Calculated properties

Formula  Symmetry  System  expt.  Theory  Remark  Result
InLiO  P4/mmm  10 GPa  -  DFT (PBEsol)  -  lowest zone-center optical phonon frequency (negative if imaginary) 75.67 cm-1
Y2Sc2InGa2N7  Imm2  -  -  LAK  doubtful: it includes the strain energy of another functional's geometry  enthalpy of formation -1.09 eV per atom
Cd2SeTe  P3m1  -  -  DFT (PBE)  -  mean atomic volume 32.7 Å3/atom
Fe2Co2N  P4/mmm  biaxial ε∥ = -2.4%, (001) plane  -  DFT (PBE)  -  perpendicular strain ε⊥ along the (001) normal 1.606 %
gold (Au)  -  uniaxial [001] strain of -1.6%  -  DFT (PBEsol)  -  density of electronic states g(E) within roughly 0.2 eV on either side of the Fermi level 0.283 states/eV per atom; ⟨vF⟩ 13.38 10⁵ m/s; strain energy Es 0.355 meV per atom; longitudinal stress in uniaxial tension (+) or compression (−) -0.505 GPa
CrSi2  Fm-3m  -  CrSi2 (P6222): density = 4.9 g/cm³  DFT (PBE)  -  theoretical density 3.931 g/cm3; mean nearest-neighbour distance 2.457 Å; lattice parameter along the a axis 5.675 Å; minimum distance from Cr to any other atom 2.457 Å
W3MoSe8  Pmm2  -  -  PBE+D3(BJ)  doubtful  CBM effective mass 0.75 m_e
lead zirconate titanate 50/50 (Pb2ZrTiO6)  I4mm  -  -  r2SCAN meta-GGA  -  lattice parameter along the a axis 5.693 Å; length of lattice vector c 8.370 Å; theoretical density 7.951 g/cm3; mean nearest-neighbour distance 2.054 Å
2H-WTe2  P63/mmc  -  -  optB86b-vdW  -  stiffness matrix element C33 46.46 GPa; stiffness matrix element C44 21.10 GPa; isotropic Poisson ratio (VRH) 0.178
carbon (C)  Fd-3m  1.5 GPa  C (cubic, Fd-3m) at ambient pressure: C44 = 576 GPa (single crystal); C (diamond, Fd-3m) at ambient pressure: shear modulus = 534.3 GPa (Brillouin scattering), Young's modulus = 1180 GPa, C11 = 1076 GPa (300 K), C12 = 125.2 GPa, Poisson's ratio = 0.07 (indenter)  PET-OMAD-S (machine-learned potential)  -  G_VRH 473.6 GPa; polycrystalline Young's modulus (Hill) 1039 GPa; stiffness matrix element C11 968.1 GPa; stiffness matrix element C12 161.0 GPa; stiffness matrix element C44 527.0 GPa; isotropic Poisson ratio (VRH) 0.097
hexagonal close-packed titanium  -  uniaxial [1-100] strain of +0.5%  unstrained Ti (P63/mmc): volume = 17.64 Å³/atom (diffraction)  PET-OMAD-S (machine-learned potential)  -  mean atomic volume 16.8 Å3/atom
Cs2PbSnICl5  Pmmm  -  -  DFT (PBE)  -  mean atomic volume 39.6 Å3/atom
NaCuH2O2  Pm  -  -  SevenNet-l3i5 (machine-learned potential)  -  lowest zone-center optical phonon frequency (negative if imaginary) 59.69 cm-1
CaZrPd4Bi2  R-3m  -  -  vdW-DF-cx  -  density of electronic states g(E) within roughly 0.2 eV on either side of the Fermi level 0.243 states/eV per atom
BeMnSbCl  Cm  -  -  rev-vdW-DF2  -  mean atomic volume 20.6 Å3/atom
germanium(II) fluoride (GeF2)  Pnma  -  -  MS2  -  computed minimum direct energy gap 4.584 eV